Simulation summary

When Sc2InGaO6 [P-6m2] (at 3 GPa) is calculated with DFT (PBEsol), the mean atomic volume is 11.7 Å³ per atom. When CdZn3SeTe3 [Pmm2] is calculated with MACE-MPA-0 (machine-learned potential), the mean atomic volume is 29.8 Å³ per atom. When TiTaSi4 [F222] (ε_[100] = -2.4%, uniaxial) is calculated with MACE-MPA-0 (machine-learned potential), the mean atomic volume is 14.1 Å³ per atom. When GaAlAs2 [P3m1] (-2% isotropic strain within the (0001) plane) is calculated with AM05, the mean atomic volume is 22.2 Å³ per atom. When InGa3As4 [Amm2] is calculated with r2SCAN meta-GGA, the mean atomic volume is 24.2 Å³ per atom. We ran GFN1-xTB (tight binding) on GeSi3 [Fmm2] (+1% isotropic strain within the (100) plane) and found that its mean atomic volume is 24.0 Å³ per atom. We ran PET-OMAD-S+D3(BJ) (machine-learned potential) on SrPbHfTiO6 [Pmmm] (+3% isotropic strain within the (001) plane) and found that its mean atomic volume is 13.1 Å³ per atom. When W2MoO9 [Cmmm] (-4.5% isotropic strain within the (001) plane) is calculated with DFT (PBEsol), the mean atomic volume is 13.8 Å³ per atom. We ran PET-OMat-S (machine-learned potential) on Sn3Ge3Si2 [P3m1] (at p = 6 GPa) and found that its mean atomic volume is 24.7 Å³ per atom. When NaAg3Cl4 [P-43m] is calculated with DFT (PBE), the mean atomic volume is 28.3 Å³ per atom. When hexagonal CdTe [P63mc] is calculated with r2SCAN meta-GGA, the mean atomic volume is 35.3 Å³ per atom. In the lab, CdTe (F-43m) shows a volume of 34.01 Å³/atom (diffraction). When Zr2Ti3N5 [R-3m] (+0.5% isotropic strain within the (0001) plane) is calculated with AM05, the mean atomic volume is 10.4 Å³ per atom. We ran PBE+U on La2MnVO6 [P21/c] and found that its mean atomic volume is 12.9 Å³ per atom. We ran AM05 on TiMo3 [Pm-3n] and found that its mean atomic volume is 15.4 Å³ per atom. We ran optB88-vdW on InGaS2 [P-3m1] and found that its mean atomic volume is 24.7 Å³ per atom. We ran PET-OMat-S (machine-learned potential) on GaAl2BN4 [P3m1] and found that its mean atomic volume is 9.8 Å³ per atom. We ran PET-OMat-S (machine-learned potential) on CuCd4P3 [P-6m2] (at p = 1 GPa) and found that its mean atomic volume is 20.7 Å³ per atom. We ran PET-OMat-S (machine-learned potential) on WMoO6 [Pmm2] and found that its mean atomic volume is 14.3 Å³ per atom. When Pb2TiSiO6 [P4/mmm] (at p = 2.5 GPa) is calculated with MACE-MPA-0 (machine-learned potential), the mean atomic volume is 11.4 Å³ per atom. We ran DFT (PBEsol) on TaTiC2 [P-6m2] and found that its mean atomic volume is 11.4 Å³ per atom. When Ga2HfZrP4F2 [Imm2] (at p = 2 GPa) is calculated with DFT (PBEsol), the mean atomic volume is 18.4 Å³ per atom. When MgZnO2 [R3m] is calculated with PBE+D4, the mean atomic volume is 12.3 Å³ per atom. When PdPt2 [P-3m1] is calculated with DFT (PBEsol), the mean atomic volume is 14.8 Å³ per atom. When Pb2SbNbO6 [Pmm2] is calculated with r2SCAN meta-GGA, the mean atomic volume is 16.2 Å³ per atom. We ran DFT (PBEsol) on WSi3O8 [C2] (-2% uniaxial strain along [001]) and found that its mean atomic volume is 16.1 Å³ per atom. When CdZnSeTe [R3m] (+1.2% isotropic strain within the (10-10) plane) is calculated with DFT-LDA, the mean atomic volume is 27.3 Å³ per atom. When KAgO [F-43m] is calculated with DFT (PBE), the mean atomic volume is 19.2 Å³ per atom. Experimentally, KAgO (I-4m2) has a volume of 22.34 Å³/atom (diffraction). When Nb3MoCrN5 [P3m1] (at p = 9 GPa) is calculated with DFT (PBEsol), the mean atomic volume is 9.7 Å³ per atom. We ran EAM (force field) on Pd2Au [Cmcm] and found that its mean atomic volume is 15.5 Å³ per atom. We ran DFT (PBE) on MoCoSi4 [R-3m] and found that its mean atomic volume is 14.3 Å³ per atom. We ran DFT (PBE) on α-FeF3 and found that its mean atomic volume is 14.3 Å³ per atom. Experimentally, FeF3 (R-3c) has a volume of 12.98 Å³/atom (diffraction). When FeCoNi [P3m1] is calculated with EAM (force field), the mean atomic volume is 11.2 Å³ per atom.